| Crystal | Space group | System | Functional | Volume [Å³/atom] | expt. |
|---|---|---|---|---|---|
| La2ScRhZn2 | #139 | - | HISS+SOC | 23.1 | - |
| MgHg2ZnSe4 | #160 | - | GAM | 29.4 | - |
| In3Al3Sb2As4 | #156 | at 4 gigapascals | r2SCAN+D4 | 26.0 | - |
| AlPTe3Se | #1 | - | PBEsol | 29.6 | - |
| Cd3Hg2Zn3S8 | #156 | biaxial ε_∥ = -2%, (0001) plane | PBEsol | 22.2 | - |
| InGaNSb | #160 | - | HISS | 20.7 | - |
| GaBP2 | R3m | - | rev-vdW-DF2 | 15.9 | - |
| Ga3AlSbN3 | #6 | - | HSE06 | 15.8 | - |
| Hg2Zn4S3Se3 | #156 | - | HSE06 | 23.5 | - |
| Bi2Si2O7 | #12 | at 12 gigapascals | optB88-vdW | 12.1 | - |
| GaInAl2O6 | #164 | - | SevenNet-l3i5 (machine-learned potential) | 10.6 | - |
| Mg2Cd2ZnSe5 | #44 | - | LDA | 25.7 | - |
| LaPdAuAg | #160 | - | HSE03 | 22.5 | - |
| solid hydrogen peroxide (HO) | - | at 4 gigapascals | HSE06+D3 | 6.8 | HO (P41212) at ambient pressure: volume = 8.24 Å³/atom (diffraction) |
| LiAlS2O8 | C2/m | - | r2SCAN+D3(BJ) | 10.3 | - |
| Mo2WB2 | #127 | - | BEEF-vdW | 11.6 | - |
| γ-CuBr | F-43m | - | SOGGA | 21.5 | volume = 23.09 Å³/atom (diffraction) |
| Ga4SnSb2Te | #121 | - | LDA | 28.2 | - |
| spinel CdGa2O4 | Fd-3m | - | GFN1-xTB (tight binding) | 12.3 | - |
| Pt4Si3Ge | #6 | -1% uniaxial strain parallel to [001] | HISS+SOC | 15.0 | - |
| Na3Sr3Zn3BiAs2 | #44 | - | PET-OMat-S (machine-learned potential) | 27.2 | - |
| barium metavanadate | #21 | - | r²SCAN | 15.8 | - |
| TaNb3Au6 | Amm2 | - | HSE06 | 17.3 | - |
| Zr2Cu2Si2AsP | #99 | - | HSE06 | 15.6 | - |